Mg3SnPb2As3Sb3 (space group Cm), on the lattice of Cd3SnPb2As3Sb3 / DFT (PBEsol) / shear modulus (Hill average): 12.57 GPa / Young's modulus (Hill average): 33.66 GPa / Poisson's ratio (Hill average): 0.339 / longitudinal speed of sound in a polycrystal: 3.144 km/s / transverse speed of sound in a polycrystal: 1.553 km/s / elastic Debye temperature: 163.9 K
Cd2Zn4STe2Se3 (space group #8), (001) plane strained biaxially by -2% / DFT (r2SCAN) / energy relative to the unstrained cell: 7.616 meV/atom / mean in-plane stress, positive in tension: -2.251 GPa
MgCdSTe (space group #160) / MS1 / hole mass (harmonic mean over directions): 0.336 m_e
La2Cr2C3 (space group #12) / optPBE-vdW / volume: 14.9 Å³ per atom
Au5AgSb (space group #123), (100) biaxial strain, ε∥ = -4.5%, ε⊥ = 0 / DFT (r2SCAN) / density of states within about 0.2 eV of the Fermi level: 0.367 states/eV per atom / mean in-plane stress, positive in tension: -13.80 GPa
NbMoC2 (space group #174) / DFT (PBEsol) / volume: 10.7 Å³ per atom
RhC6N6H3 (space group #162), (0001) biaxial strain, ε∥ = +2.4%, ε⊥ = 0 / rVV10 (remark: doubtful) / mean electron mass: 2.02 electron masses
MgTaRuCu (space group #216) / optB86b-vdW / density of states within about 0.4 eV of the Fermi level: 0.729 states/eV per atom
MgCd2Zn2O5 (space group #8) / DFT (r2SCAN) / volume: 13.4 Å³ per atom
SrAgAs (space group #109) / MGGAC / calculated smallest direct gap: 0.578 eV
BaLa5O8 (space group #82) / DFT (LDA) (remark: doubtful: it includes the strain energy of another functional's geometry) / energy of formation: -3.46 eV per atom
CdHgZn2S4 (space group #121), ε_[001] = -2%, uniaxial / DFT (r2SCAN) / energy relative to the unstrained cell: 1.281 meV/atom / uniaxial stress, positive in tension: -0.828 GPa
BaAuNiF6 (space group #5) / hybrid DFT (HSE06) (remark: doubtful: the cells may be in different spin or electronic states, so their differences needn't come from the stated change) / calculated band gap: 2.87 eV
LaYFe2CGe2 (space group Cm) / DFT (r2SCAN) / density of states within about 0.2 eV of the Fermi level: 0.500 states/eV per atom
Cu5Pd (space group #123) / DFT (PBEsol) / density of states within about 0.2 eV of the Fermi level: 0.348 states/eV per atom
CoPd2PtTe6 (space group R-3), at 1 GPa / SOGGA / volume: 21.7 Å³ per atom
bct Sn (space group #139) / DFT (r2SCAN) / volume: 27.1 Å³ per atom [expt.: volume = 29.51 Å³/atom (diffraction)]
ZrFeSb (space group #186) / optB88-vdW / net moment: 0.31 μB per atom
C12H30I4N2 (space group C2/m), at 3 GPa / DFT (PBEsol) (remark: doubtful: the cell isn't fully relaxed) / calculated smallest direct gap: 2.023 eV
Ba4Hf3O10 (space group #139), under uniaxial strain of -3% in the [001] direction, other dimensions fixed / hybrid DFT (HSE06) / calculated smallest direct gap: 5.180 eV / energy relative to the unstrained cell: 12.84 meV/atom / uniaxial stress, positive in tension: -9.130 GPa
MnFe3PdCo5 (space group #25) / DFT (LDA) (remark: doubtful: it includes the strain energy of another functional's geometry) / energy of formation: 0.08 eV per atom
TiSTe (space group R-3m) / r²SCAN+rVV10 (remark: doubtful: it includes the strain energy of another functional's geometry) / energy of formation: -1.22 eV per atom
Fe3Pd5 (space group #65), FM / DFT (r2SCAN) / calculated band gap: 0.00 eV
InSn2Sb3 (space group #8) / optPBE-vdW (remark: doubtful: it includes the strain energy of another functional's geometry) / energy of formation: 0.10 eV per atom
Ru3GaGe2 (space group P-6m2) / hybrid DFT (HSE06) (remark: doubtful: it includes the strain energy of another functional's geometry) / energy relative to the P6/mmm order with 60% unlike pairs: 104.7 meV/atom
Cd5ZnSSe5 (space group P3m1) / SevenNet-0 (machine-learned potential) / volume: 28.3 Å³ per atom
Ba2Ca2Cd2AsPBi2 (space group #8) / hybrid DFT (HSE06) / calculated band gap: 0.83 eV
Na2ReF6 (space group #164) / DFT (PBEsol) / mean electron mass: 3.02 electron masses
W3VCrN5 (space group R3m), on the lattice of Nb3VCrN5 / DFT (PBEsol) / calculated band gap: 0.00 eV
Ta4Mo (space group #166) / DFT (PBEsol) / calculated band gap: 0.00 eV
Ca2MoRuO6 (space group #12) / r²SCAN+rVV10 / density of states within about 0.2 eV of the Fermi level: 0.502 states/eV per atom
LuPt5As (space group P4/mmm) / LAK / density of states within about 0.2 eV of the Fermi level: 0.240 states/eV per atom